With r²SCAN, we obtain for V$_2$KS$_2$O (P4/mmm, no. 123) a V/N of 18 Å^3/atom. With r²SCAN, we obtain for Pt4NiCu5 (P4/mmm) (+1% biaxial strain in the (001) plane) a V/N of 13 Å^3/atom. Calculations on TlRbLi2TeSe (Pm) (+1.5% biaxial strain in the (001) plane) with PBEsol yield a V/N of 28 Å^3/atom. Calculations on Ga$_2$Sr$_3$As$_4$ (C2/c, no. 15) (under biaxial strain of -0.8% in the (100) plane) with r²SCAN yield a V/N of 27 Å^3/atom. Calculations on Zn$_3$Sn$_2$CuO$_6$ (P4mm, no. 99) with r2SCAN+D3(BJ) yield a V/N of 15 Å^3/atom. With rVV10, we obtain for SbBSe (R$\bar{3}$m, no. 166) a V/N of 20 Å^3/atom. With r²SCAN, we obtain for CuTaTe2 (P21/m) a V/N of 22 Å^3/atom. Calculations on MnFe$_2$ (Immm, no. 71) with MACE-MPA-0 (machine-learned potential) (remark: not the ground state) yield a V/N of 11 Å^3/atom. Calculations on Fe$_2$P$_2$O$_7$ (iron(II) diphosphate) (C2/m, no. 12) ([010] axis strained uniaxially by -0.5%) with r²SCAN yield a V/N of 11 Å^3/atom. When unstrained Fe2P2O7 (P21/c) is measured, the volume is 11.11 Å³/atom (298 K, diffraction). Calculations on Mg2Cd8SeSTe8 (P1) with PET-OMat-S (machine-learned potential) yield a V/N of 34 Å^3/atom. With PBEsol, we obtain for Hf$_3$IrCoSi$_4$ (Cm, no. 8) a V/N of 15 Å^3/atom. Calculations on wolframite-type scandium orthotantalate (P2/c, no. 13) with MACE-MPA-0+D3(BJ) (machine-learned potential) yield a V/N of 12 Å^3/atom.